Simulation summary

formula; space group; system; functional; cell volume per atom [A^3/atom]; experimental value
trigonal As1 Ga6 N1 P4; P3m1; -; optPBE-vdW; 20.0; -
tetragonal C1 Mo2 Pr1 Si2; P4/mmm; ε_biax = -2.25% in the (001) plane; r2SCAN+rVV10; 15.6; unstrained C1 Mo2 Pr1 Si2 (P4/mmm): volume 16.01 Å³/atom (295 K, diffraction)